In3GaTe4 (space group I422, #97) by optB86b-vdW (remark: doubtful: it includes the strain energy of another functional's geometry) -> formation energy per atom -0.24 eV per atom
Ta2NbC3 (space group C2/m) by optB88-vdW (remark: doubtful: it includes the strain energy of another functional's geometry) -> formation energy per atom -0.68 eV per atom
CaCu5-type LaCu5 (space group P6/mmm) by GGA-PBE (remark: doubtful: it includes the strain energy of another functional's geometry) -> formation energy per atom -0.14 eV per atom; vs experiment: formation enthalpy -75.7 kJ/mol (298 K)
HfZrO4 (space group P21) by MACE-MPA-0 (machine-learned potential) -> formation energy per atom -3.61 eV per atom
LiAgTa2O6 (space group R32) by MACE-MPA-0 (machine-learned potential) -> formation energy per atom -2.49 eV per atom
Ga3Al2PSb3As (space group Cm, #8) by PBE+D3 (remark: doubtful: it includes the strain energy of another functional's geometry) -> formation energy per atom -0.26 eV per atom
TiSiO4 (space group Pmc21, #26) by SevenNet-l3i5 (machine-learned potential) -> formation energy per atom -2.90 eV per atom
Cd2Mg8S8TeSe (space group Pm, #6) by MACE-MPA-0 (machine-learned potential) -> formation energy per atom -1.17 eV per atom
Ta2O5 (space group Cmmm, #65) by GGA-PBEsol -> formation energy per atom -2.89 eV per atom; vs experiment: Ta2O5 (phase not stated): formation enthalpy -486 kcal/mol, or -3.011 eV/atom (298 K)
CdMgW2O8 (space group P2, #3) by r²SCAN (remark: doubtful: it includes the strain energy of another functional's geometry) -> formation energy per atom -2.35 eV per atom
InScO3 (space group R32, #155) by GGA-PBEsol -> formation energy per atom -2.62 eV per atom
HfSc5FeSb2 (space group Amm2, #38) by GGA-PBE -> formation energy per atom -0.52 eV per atom
epsilon-GaSe by r2SCAN+D3(BJ) (remark: doubtful: it includes the strain energy of another functional's geometry) -> formation energy per atom -0.68 eV per atom; vs experiment: formation enthalpy -0.824 eV/atom (298 K)
PdNiGeSi (space group Pmc21, #26) by PET-OMat-S (machine-learned potential) -> formation energy per atom -0.40 eV per atom
Ga2AlAs2Sb (space group P3m1, #156) by rSCAN (remark: doubtful: it includes the strain energy of another functional's geometry) -> formation energy per atom -0.40 eV per atom
anatase-type SnO2 (space group I41/amd) by PBE+D3(BJ) (remark: doubtful: it includes the strain energy of another functional's geometry) -> formation energy per atom -1.63 eV per atom; vs experiment: SnO2 (tetragonal, P42/mnm): formation enthalpy -580.7 kJ/mol, or -2.006 eV/atom (298 K)